Calculated properties

Na3BrI2 (P-3m1), +3% (0001) biaxial strain; PBEsol; computed bandgap 3.40 eV
CdCrMnO4 (C2/c), under +5.4% shear between [100] and [010]; AM05; total magnetic moment per atom 0.00 μ_B/atom
ZrSiO4 (P-4m2); r²SCANh; computed bandgap 3.71 eV [experiment: ZrSiO4 (body-centred tetragonal, I41/amd): band gap 6.5 eV (approximate experimental value)]
wurtzite ZnTe; RPBE; average volume per atom 32.1 Å3/atom [experiment: volume 27.59 Å³/atom (diffraction)]
KLaO2 (R-3m), +2.4% (10-10) biaxial strain; PET-OMat-S+D3(BJ) (machine-learned potential) (remark: without LO-TO splitting); ω_max(Γ) 405 1/cm
RbCu2CoO3 (Pnma); PBE+U; total magnetic moment per atom 0.57 μ_B/atom
FePdOSe (Pm); PET-OMat-S (machine-learned potential) (remark: doubtful); maximum zone-centre phonon frequency ω_max of the modelled cell 462.5 1/cm
VTaCSi (R3m); MACE-MPA-0 (machine-learned potential); incompressibility 176 GPa
Ta2NbPO10 (Pmm2); HSE06; computed bandgap 2.00 eV
AuZn3 (R-3m); PET-OMat-S (machine-learned potential); E_f -0.05 eV atom⁻¹ [experiment: AuZn3 (Pm-3n): formation enthalpy -93.8 kJ/mol (298 K)]
IrMoO4 (Cmmm); rSCAN (remark: not the ground state); density of states at the Fermi level 0.196 states/eV per atom; spin polarization near EF 49.02 %; maximum local spin moment 1.234 μB
VWN2 (Pmm2); PBE; average volume per atom 9.5 Å3/atom